We ran r2SCAN on Bi6O12U (R-3) and found that its mean atomic volume is 16.4 Å³ per atom.

We ran r2SCAN on CaFe2O4-type In2O4Sr and found that its calculated direct band gap is 2.64 eV. In the lab, In2O4Sr (Pnma) shows an optical gap of 3.8 eV (from a Tauc plot, at an unstated temperature, by diffuse reflectance, on a powder).

When CN3TaZr3 (Pm-3m) is calculated with r2SCAN, the formation energy from the elements is -1.47 eV atom⁻¹.

We ran r2SCAN on Ir2LuZr (Fm-3m) and found that its formation energy from the elements is -0.92 eV atom⁻¹.

We ran r2SCAN on BaCs3F5 (P-6m2) and found that its mean atomic volume is 24.1 Å³ per atom.

We ran HSE06 on HfSb2O6 (P3) and found that its calculated band-gap energy is 3.04 eV.

We ran r2SCAN on BiLaO4Pb (I4mm) and found that its magnetic moment is 0.00 μ_B/atom.

When HgPd2Te3 (P-3m1) is calculated with r2SCAN+rVV10, the ρ is 9.00 g/cm³, the energy relative to the most stable decomposition products is -31 meV atom⁻¹, the cohesive energy is 3.20 eV atom⁻¹ and the density of states at the Fermi energy is 0.22 per eV per atom.

We ran rev-vdW-DF2 on Cl6IrTl (R-3m) and found that its formation energy from the elements is -0.69 eV atom⁻¹.

When F2ISb (Cm) is calculated with rev-vdW-DF2, the mean atomic volume is 25.7 Å³ per atom.

We ran PBEsol on MgP8Sc (C2) and found that its magnetic moment is 0.00 μ_B/atom.

We ran r2SCAN+rVV10 on Cl6Cs2Pd (Fm-3m) and found that its formation energy from the elements is -1.53 eV atom⁻¹.